Calculated properties

potassium hexafluoronickelate (K2NiF6) (space group Fm-3m) (in the Rb2NiF6 lattice) was studied in DFT (r2SCAN), where its calculated band gap equals 2.45 eV. Sc2GaAlO6 (space group P-6m2) (-3% biaxial strain in the (0001) plane, other dimensions held) was studied in DFT (r2SCAN), where its calculated band gap equals 4.43 eV. Within DFT (r2SCAN), CdN2Si (space group P-6m2) (in the ZnSiN2 lattice) is found to have a calculated band gap of 0.00 eV. Within HSE06@PBE, ordered Cd0.25Mg0.75S0.75Te0.25 (space group P3m1) is found to have a calculated band gap of 1.74 eV. Within DFT (r2SCAN), CuRh (space group Pmmn) is found to have a calculated band gap of 0.00 eV. Within HSE06@PBE, Na2Te4Zn3 (space group P-43m) (under biaxial strain of +0.5% in the (111) plane) is found to have a calculated band gap of 1.85 eV. Within SCAN, N8O6ScSi6Y3 (space group Cm) (uniaxial [100] strain of +1%) is found to have a calculated band gap of 3.03 eV. Within DFT-PBEsol, ordered Sn0.5Si0.5O2 (space group F-43m) (in the GeSiO4 lattice) (remark: doubtful) is found to have a calculated band gap of 4.31 eV. AlBiO6Sc2 (space group R3) (+2.25% [11-20]/[0001] shear strain) was studied in DFT-PBE, where its calculated band gap equals 2.59 eV. NbCrB7C (space group Pm) was studied in DFT-PBE, where its calculated band gap equals 0.00 eV. Na2O6Pt (space group R-3) (P = 3 GPa) was studied in HSE06@PBE, where its calculated band gap equals 2.98 eV. Within DFT-PBE, ordered Ge0.5Si2.5N4 (space group I-4) (under biaxial strain of +2.25% in the (100) plane) is found to have a calculated band gap of 3.31 eV. Within DFT (r2SCAN), BaZrO3 (space group Pm-3m) (on the lattice of BaMoO3) is found to have a calculated band gap of 4.05 eV. Experiment gives unstrained BaZrO3 (cubic perovskite, Pm-3m) a band gap of 5.3 eV. Within hybrid DFT (HSE06), GaN3ScY (space group P3m1) (under biaxial strain of -3% in the (0001) plane) is found to have a calculated band gap of 1.78 eV. Cd2HgTe3 (space group C222) (+3% biaxial strain in the (001) plane, other dimensions held) was studied in r²SCAN+rVV10, where its calculated band gap equals 0.21 eV. Within hybrid DFT (HSE06), rocksalt tin(II) selenide (uniaxial [001] strain of -1.5%) is found to have a calculated band gap of 0.21 eV. In experiments on unstrained SnSe (orthorhombic (GeS-type, Pnma)), the band gap is 0.99 eV (single crystal, 20 K, x-polarised optical absorption). Within vdW-DF, KLaO6Sn2 (space group P4/mmm) is found to have a calculated band gap of 1.74 eV. Within GLLB-SC, GaAl3N4 (space group Pm) is found to have a calculated band gap of 5.46 eV. Experiment gives GaAl3N4 (alloy, P63mc) a band gap of 5.2 eV (film, doped, 295 K, photoluminescence). Within DFT-PBE, hexagonal lanthanum(III) oxide is found to have a calculated band gap of 3.89 eV. Measurements on it find a band gap of 6.0 eV (approximate). Within B3LYP, ordered Cd0.5Hg0.5S (space group P-4m2) is found to have a calculated band gap of 1.43 eV. AsGa6P5 (space group Pmm2) (under biaxial strain of -0.8% in the (100) plane) was studied in PBEsol+D3(BJ), where its calculated band gap equals 1.30 eV. ordered WSe0.5Te1.5 (space group P3m1) (uniaxial [11-20] strain of +1.2%) was studied in AM05, where its calculated band gap equals 0.66 eV. Within vdW-DF-cx, AgFLuP (space group R3m) (P = 8 GPa) is found to have a calculated band gap of 0.45 eV. Within hybrid DFT (HSE06), AgMgP (space group Pnma) (under biaxial strain of -1.5% in the (001) plane) (remark: doubtful: the step to a band edge, which was taken from another method's bands, may not hold here) is found to have a calculated band gap of 0.00 eV.